formula, space group, system, functional, remark, result, measured
AlInSe₂, "I4/mcm, no. 140", -, PBEsol, -, formation energy -0.20 eV per atom, -
Ti₂Pt₂GeSi, "P4̄m2, no. 115", -, PBEsol, doubtful, "mean clamped-ion dielectric constant 18.55; mean κ_lat (T = 300 K) 25.40 W/m-K; lattice thermal conductivity perpendicular to the c axis at 300 K 25.99 W/m-K; κL,c(300 K) 24.22 W/m-K; direction-averaged lattice contribution to the thermal conductivity at 300 K with every element isotopically pure 26.19 W/m-K; directionally averaged long-wavelength refractive index 4.308", -
BaHgO2, R-3m, -1% biaxial strain in the (0001) plane, SCAN, -, V/N 23.7 A^3/atom, unstrained BaHgO2 (P6322): volume = 20.59 Å³/atom (diffraction)
delta-AuSn, "P6₃/mmc, no. 194", 6 GPa, PBEsol, -, V/N 21.3 A^3/atom, AuSn (P63/mmc) at ambient pressure: volume = 22.35 Å³/atom (diffraction)
AlB2-type niobium diboride, "P6/mmm, no. 191", -, r2SCAN, -, 300 K lattice-scattering resistivity in the basal plane 9.853 μΩ-cm; phonon-limited resistivity along the c axis at 300 K 9.770 μΩ-cm; electron-phonon coupling constant λ 0.800; 300 K electron mean free path 6.729 nm, "resistivity = 32 μΩ cm (300 K), resistivity = 32 μΩ cm (hexagonal), electron–phonon coupling constant = 0.36 (polycrystal, by McMillan's formula, McMillan formula from calorimetric Tc and Debye temperature)"
hcp scandium, -, -, r2SCAN, -, room-temperature resistivity 57.0 μΩ-cm, resistivity = 56.2 μΩ cm (electrical conductivity)
boron thiophosphate, "I4̄, no. 82", -, PBEsol on HSE06 bands with spin–orbit coupling, -, "orientation-averaged electron mobility at 300 K 27.07 cm²/Vs; electron mobility perpendicular to the c axis at 300 K 20.95 cm²/Vs; μe,∥c (300 K) 39.30 cm²/Vs; direction-averaged hole drift mobility at 300 K 180.8 cm²/Vs; μh in the basal plane at 300 K 163.3 cm²/Vs; hole drift mobility μp (∥ c, T = 300 K) 215.8 cm²/Vs", -
w-boron nitride, "P6₃mc, no. 186", -, WC, -, directionally averaged hole effective mass (harmonic mean) 0.707 m0, -
SnSi3, Fmm2, -, PBEsol, -, compression modulus 69 GPa, -
ScMg4, I4/m, -, PBEsol, -, V/N 22.6 A^3/atom, -
V2AlC MAX phase, P63/mmc, at 12 GPa, PBEsol, -, relative volume change -5.560 %, -
wurtzite carborundum, -, "(101̄0) plane strained biaxially by -2.25%, remaining dimensions unchanged", GFN1-xTB (tight binding), -, strain energy per atom 19.25 meV atom⁻¹; avg. in-plane stress (+ = tension) -12.67 GPa, -
Ag, Fm-3m, -, r2SCAN, -, density of states within about 0.2 eV of the Fermi energy 0.258 states/eV per atom; mean magnitude of the group velocity on the Fermi surface 14.71 10⁵ m/s; isotropically averaged Drude plasma energy 9.336 eV; directionally averaged resistivity–mean free path product 8.508 10⁻¹⁶ Ω m², "plasma energy = 9 eV (approximate, Drude plasma energy)"
rock-salt SrSe, Fm-3m, "+1.5% uniaxial strain along [001], other dimensions held", PET-OMAD-S (machine-learned potential), -, strain energy per atom 1.897 meV atom⁻¹; uniaxial stress σ (positive in tension) 1.327 GPa, -
MgCdTe₂, "P4̄m2, no. 115", -, LAK, -, V/N 36.0 A^3/atom, -
zinc-blende boron monophosphide, -, -, revPBE, -, V/N 11.8 A^3/atom, volume = 11.68 Å³/atom (diffraction)
cubic nickel diphosphide, "Pa3̄, no. 205", -, PBEsol, -, compression modulus 165 GPa, -
body-centered cubic potassium metal, -, biaxially strained by -0.8% in the (110) plane, PBE+D3(BJ), -, V/N 68.1 A^3/atom, "unstrained K (Im-3m): volume = 71.77 Å³/atom (66 K, diffraction)"
RuAgRh₂, "P3m1, no. 156", -, r2SCAN, -, formation energy 0.22 eV per atom, -
Li, Fm-3m, -, PBEsol, -, ρ 0.570 g cm⁻³; average nearest-neighbor distance 3.059 Å; lattice constant a 4.326 Å; shortest Li–X distance (X any atom) 3.059 Å, "density = 0.5445 g/cm³ (ccp, 78 K), a = 4.388 Å (γ, fcc, cold worked, below -201 C)"
GaB2N2P, P3m1, -, LAK, -, effective mass of electrons 0.44 m0, -
B20 PtAl, P213, -, PBEsol, -, formation energy -1.06 eV per atom, formation enthalpy = -47.95 kcal/mol (298 K)
HfMoN, "P3m1, no. 156", -, PET-OMAD-S (machine-learned potential), -, polycrystalline shear modulus in the Voigt-Reuss-Hill approximation 92.05 GPa; E_VRH 243.6 GPa; elastic modulus C11 393.2 GPa; elastic modulus C12 125.5 GPa; elastic modulus C13 157.5 GPa; elastic modulus C33 398.0 GPa, -
zinc aluminate spinel, "Fd3̄m, no. 227", 12 GPa, PET-OMat-S (machine-learned potential), -, mean κ_lat (T = 300 K) 32.71 W/m-K; direction-averaged lattice contribution to the thermal conductivity at 300 K with every element isotopically pure 33.87 W/m-K, "ZnAl2O4 (Fd-3m) at ambient pressure: thermal conductivity = 27.3 W/(m K) (ceramic, 97.0% dense, xenon flash)"
TaTiNbN₃, "I4mm, no. 107", in the unit cell of HfTiNbN₃, PW91, -, density of states within about 0.2 eV of the Fermi energy 0.467 states/eV per atom, -
silver subfluoride (Ag₂F), "P3̄m1, no. 164", uniaxial strain ε = +2% along [11̄00], MACE-MPA-0 (machine-learned potential), -, strain energy per atom 0.976 meV atom⁻¹; uniaxial stress σ (positive in tension) 1.014 GPa, -
rutile SnO2, P42/mnm, -0.8% biaxial strain in the (001) plane, rigid-ion Morse (force field), -, strain energy per atom 1.951 meV atom⁻¹; avg. in-plane stress (+ = tension) -3.326 GPa, -
MoCu2Al, F-43m, -, PBEsol, -, softest optical mode frequency at q = 0 (negative if unstable) 170.7 cm⁻¹, -
TaNbC₂, "P6̄m2, no. 187", -, PBEsol, -, V/N 12.9 A^3/atom, -
BeSnS₂, "P4̄m2, no. 115", -, PBEsol, -, ρ 3.809 g cm⁻³; average nearest-neighbor distance 2.283 Å; lattice constant a 3.619 Å; cell length c 6.384 Å; mean bond length between the Sn site and its 4 nearest neighbours 2.755 Å, -
CsAu2, P6/mmm, -, PBEsol, -, V/N 31.9 A^3/atom, -
Nb2Mo, P-3m1, -, r2SCAN, -, directionally averaged resistivity–mean free path product 5.464 10⁻¹⁶ Ω m²; resistivity–mean free path product in the basal plane 5.489 10⁻¹⁶ Ω m²; ρ × λ parallel to the c axis 5.415 10⁻¹⁶ Ω m²; Poisson's ratio (Hill) 0.375; longitudinal sound velocity vl (polycrystalline) 5.476 km s⁻¹; aggregate shear-wave velocity VS 2.446 km s⁻¹, -